DFT results

Within MACE-MPA-0 (machine-learned potential), CuO in P42/mmc is found to have a volume of 11 Å³ per atom. As measured, CuO (C2/c) has a volume of 9.85 Å³/atom (diffraction).
Within MACE-MPA-0+D3(BJ) (machine-learned potential), ordered Mg2Si0.5Ge0.5 in P4/mmm is found to have a volume of 21 Å³ per atom.
Within PET-OMat-S (machine-learned potential), ordered CdSe0.5Te0.5 in P3m1 is found to have a volume of 33 Å³ per atom.
PtF4 in Fdd2 was studied in PET-OMat-S+D3(BJ) (machine-learned potential), where its volume equals 13 Å³ per atom. Experiment gives PtF4 (Fdd2) a volume of 12.71 Å³/atom (293 K, diffraction).